DFT (PBEsol) predicts that WVN (#160) has an energy of formation of -0.59 eV/atom. DFT (PBEsol) predicts that Bi2O2S (#164) has an elastic constant C33 of 160.0 GPa, an elastic constant C44 of 60.00 GPa, a Poisson's ratio (Hill average) of 0.319, a longitudinal speed of sound in a polycrystal of 4.338 km/s, a transverse speed of sound in a polycrystal of 2.238 km/s and an elastic Debye temperature of 283.7 K. r2SCAN+SOC gives TaSi2C3 (P3m1) an energy of formation of -0.10 eV/atom. Measurements on SnTe (Fm-3m) find a shear modulus of 20.8 GPa (isotropic average of measured elastic constants), a Young's modulus of 51.2 GPa (ultrasonic pulse echo), a C11 of 112.5 GPa (298 K), a C12 of 2.1 GPa (298 K), a C44 of 11.33 GPa (rock salt, 300 K) and a Poisson's ratio of 0.267 (isotropic average of measured elastic constants). DFT (PBEsol) gives rock-salt SnTe a shear modulus (Hill average) of 31.33 GPa, a Young's modulus (Hill average) of 77.18 GPa, an elastic constant C11 of 139.5 GPa, an elastic constant C12 of 2.17 GPa, an elastic constant C44 of 17.37 GPa and a Poisson's ratio (Hill average) of 0.232. PET-OMat-S (machine-learned potential) gives NiAs-type RhTe an energy of formation of -0.30 eV/atom. DFT (PBEsol) gives Mg2Ni3N (R-3m) a lowest optical phonon at the zone centre (negative if imaginary) of -317.6 cm⁻¹. DFT (PBEsol) predicts that In2AlN3 (#164) (uniaxial [0001] strain of +2.4%, laterally clamped) has a mean distance to the nearest neighbour of 2.218 Å, a shortest distance from N to its first shell of neighbours of 2.135 Å and a longest distance from N to its first shell of neighbours of 2.332 Å. Experiment gives MgSe (Fm-3m) a bulk modulus of 62.8 GPa (powder, energy-dispersive X-ray diffraction under pressure). PET-OMAD-S (machine-learned potential) predicts that wurtzite MgSe has a bulk modulus of 49 GPa.